δ-H3AlO3, under biaxial strain of +2% in the (001) plane by PBE (remark: doubtful) => directionally averaged hole effective mass (harmonic mean) 4.359 m_0
InTlS2-III by PBEsol => mean atomic volume 23.3 Å^3/atom [observed: volume 23.63 Å³/atom (diffraction)]
ordered Zn0.25Cd0.75S in P-43m by PBE => D_calc 4.529 g/cm^3, average nearest-neighbour interatomic distance 2.446 angstrom, unit-cell parameter a 5.795 angstrom, mean distance d_avg of the 4 nearest atoms from the S site 2.512 angstrom
Zr3GeO8 in Amm2 by SevenNet-l3i5 (machine-learned potential) (remark: without LO-TO splitting) => top zone-centre optical mode 779 cm⁻¹
ZrVMoSi6 in P2 by TPSS => density of states within about 0.2 eV of the Fermi energy 0.359 states/eV per atom
GaP in P63mc, on the lattice of InP by BLYP (remark: doubtful) => single-crystal elastic constant C44 26.76 GPa, ν_VRH -0.099, longitudinal acoustic velocity (polycrystalline average) 4.151 km/s, transverse acoustic velocity v_T in polycrystalline form 3.065 km/s, Debye temperature from elastic constants 323.5 K [observed: unstrained GaP (F-43m): Poisson's ratio 0.31 (single crystal), longitudinal speed of sound 6.32 km/s (298 K), transverse speed of sound 3.75 km/s; unstrained GaP (zincblende, F-43m): Debye temperature 460 K (0 K)]
SrPt2As2 in P4/nmm, -1.6% biaxial strain in the (100) plane by PBEsol => mean atomic volume 19.4 Å^3/atom
ordered Si0.5Sn0.5 in Pmma by PET-OMAD-S (machine-learned potential) => mean atomic volume 26.6 Å^3/atom